* β-silver aluminum oxide, +1.5% [001] uniaxial strain: DFT-r2SCAN (remark: without LO-TO splitting) top zone-centre optical mode 864 cm-1 [observed: unstrained AgAlO2 (3-layer polytype, R-3m): highest zone-centre phonon = 711 cm⁻¹ (powder, Raman)]
* monoclinic Sn₂Si₃C₃ (space group Pm): DFT-HSE06 (remark: without LO-TO splitting) top zone-centre optical mode 1034 cm-1
* tetragonal IrCuZnGa (space group I-4m2): DFT-r2SCAN (remark: without LO-TO splitting) top zone-centre optical mode 210 cm-1
* V2Ru (space group P-3m1): DFT-r2SCAN (remark: without LO-TO splitting) top zone-centre optical mode 291 cm-1
* Hg5SSe3Te (space group Imm2): PET-OMat-S (machine-learned potential) (remark: without LO-TO splitting) top zone-centre optical mode 207 cm-1
* C15 LaPt2 (space group Fd-3m): DFT-HSE06 (remark: without LO-TO splitting) top zone-centre optical mode 201 cm-1
* hexagonal CdPbSSe (space group P-6m2): rVV10 (remark: without LO-TO splitting) top zone-centre optical mode 225 cm-1
* tetragonal Na₂BaSrBi₂ (space group P-4m2): DFT-HSE06 (remark: without LO-TO splitting) top zone-centre optical mode 155 cm-1